Computed values

ErPt3 in Pm-3m, compare: elements
functional: BEEF-vdW
formation energy in BEEF-vdW: -1.058 eV per atom
spread of the formation energy over BEEF-vdW's ensemble: 0.088 eV per atom
expt.: formation enthalpy = -370 kJ/mol, or -0.97 eV per atom (give or take 0.019, by direct synthesis calorimetry)

Ag3HgRu4O12 in C2/m, compare: mixture
functional: BEEF-vdW
formation energy in BEEF-vdW: -0.649 eV per atom
spread of the formation energy over BEEF-vdW's ensemble: 0.214 eV per atom
spread of the energy above the mixture of its competing phases: 16 meV per atom
share of the ensemble in which it lies below the mixture of its competing phases: 24 %

Mg₂B₃C₃ in P6₃/mcm, no. 193, compare: mixture
functional: BEEF-vdW
formation energy in BEEF-vdW: -0.064 eV per atom
spread of the formation energy over BEEF-vdW's ensemble: 0.125 eV per atom
spread of the energy above the mixture of its competing phases: 30 meV per atom
share of the ensemble in which it lies below the mixture of its competing phases: 0.00 %

NiGe₂ in Cmce, no. 64, compare: mixture
functional: BEEF-vdW
formation energy in BEEF-vdW: -0.109 eV per atom
spread of the formation energy over BEEF-vdW's ensemble: 0.137 eV per atom
spread of the energy above the mixture of its competing phases: 70 meV per atom
share of the ensemble in which it lies below the mixture of its competing phases: 20 %

Nd₃Pt₂ in R3̄, no. 148, compare: mixture
functional: BEEF-vdW
formation energy in BEEF-vdW: -0.934 eV per atom
spread of the formation energy over BEEF-vdW's ensemble: 0.147 eV per atom
spread of the energy above the mixture of its competing phases: 6 meV per atom
share of the ensemble in which it lies below the mixture of its competing phases: 28 %

CsY₂Au₆ in P6/mmm, no. 191, compare: mixture
functional: BEEF-vdW
formation energy in BEEF-vdW: -0.634 eV per atom
spread of the formation energy over BEEF-vdW's ensemble: 0.127 eV per atom
spread of the energy above the mixture of its competing phases: 25 meV per atom
share of the ensemble in which it lies below the mixture of its competing phases: 0.00 %

SrSc₃S₄ in R3̄m, no. 166, compare: mixture
functional: BEEF-vdW
formation energy in BEEF-vdW: -1.913 eV per atom
spread of the formation energy over BEEF-vdW's ensemble: 0.194 eV per atom
spread of the energy above the mixture of its competing phases: 19 meV per atom
share of the ensemble in which it lies below the mixture of its competing phases: 0.00 %

ZrNb₂C₃ in C2/m, no. 12, compare: mixture
functional: BEEF-vdW
formation energy in BEEF-vdW: -0.647 eV per atom
spread of the formation energy over BEEF-vdW's ensemble: 0.194 eV per atom
spread of the energy above the mixture of its competing phases: 21 meV per atom
share of the ensemble in which it lies below the mixture of its competing phases: 21 %

Ag7Hg(AsO4)(SO4)Te2 in P21, compare: mixture
functional: BEEF-vdW
remark: relaxed again to a volume 8% larger than its try's
formation energy in BEEF-vdW: -0.592 eV per atom
spread of the formation energy over BEEF-vdW's ensemble: 0.091 eV per atom
spread of the energy above the mixture of its competing phases: 51 meV per atom
share of the ensemble in which it lies below the mixture of its competing phases: 8 %

Hf2SnN MAX phase in P63/mmc, compare: mixture
functional: BEEF-vdW
formation energy in BEEF-vdW: -0.923 eV per atom
spread of the formation energy over BEEF-vdW's ensemble: 0.154 eV per atom
spread of the energy above the mixture of its competing phases: 22 meV per atom
share of the ensemble in which it lies below the mixture of its competing phases: 4 %

W₄CoIr₃ in Pmm2, no. 25, compare: mixture
functional: BEEF-vdW
formation energy in BEEF-vdW: -0.179 eV per atom
spread of the formation energy over BEEF-vdW's ensemble: 0.053 eV per atom
spread of the energy above the mixture of its competing phases: 16 meV per atom
share of the ensemble in which it lies below the mixture of its competing phases: 1 %

RbPtGa₄Ge₂ in P4/mmm, no. 123, compare: mixture
functional: BEEF-vdW
remark: relaxed again to a volume 10% larger than its try's
formation energy in BEEF-vdW: -0.245 eV per atom
spread of the formation energy over BEEF-vdW's ensemble: 0.046 eV per atom
spread of the energy above the mixture of its competing phases: 19 meV per atom
share of the ensemble in which it lies below the mixture of its competing phases: 7 %

HfTi₂N₃ in C2/m, no. 12, compare: mixture
functional: BEEF-vdW
formation energy in BEEF-vdW: -1.609 eV per atom
spread of the formation energy over BEEF-vdW's ensemble: 0.232 eV per atom
spread of the energy above the mixture of its competing phases: 9 meV per atom
share of the ensemble in which it lies below the mixture of its competing phases: 0.00 %

NiGa₂ in I4/mmm, no. 139, compare: mixture
functional: BEEF-vdW
formation energy in BEEF-vdW: -0.297 eV per atom
spread of the formation energy over BEEF-vdW's ensemble: 0.075 eV per atom
spread of the energy above the mixture of its competing phases: 8 meV per atom
share of the ensemble in which it lies below the mixture of its competing phases: 6 %

Li3FeAl2O6 in I-42d, compare: mixture
functional: BEEF-vdW
formation energy in BEEF-vdW: -2.385 eV per atom
spread of the formation energy over BEEF-vdW's ensemble: 0.300 eV per atom
spread of the energy above the mixture of its competing phases: 35 meV per atom
share of the ensemble in which it lies below the mixture of its competing phases: 61 %

Y₇Th₂C₃N₃F₆ in Cm, no. 8, compare: mixture
functional: BEEF-vdW
formation energy in BEEF-vdW: -2.226 eV per atom
spread of the formation energy over BEEF-vdW's ensemble: 0.212 eV per atom
spread of the energy above the mixture of its competing phases: 10 meV per atom
share of the ensemble in which it lies below the mixture of its competing phases: 2 %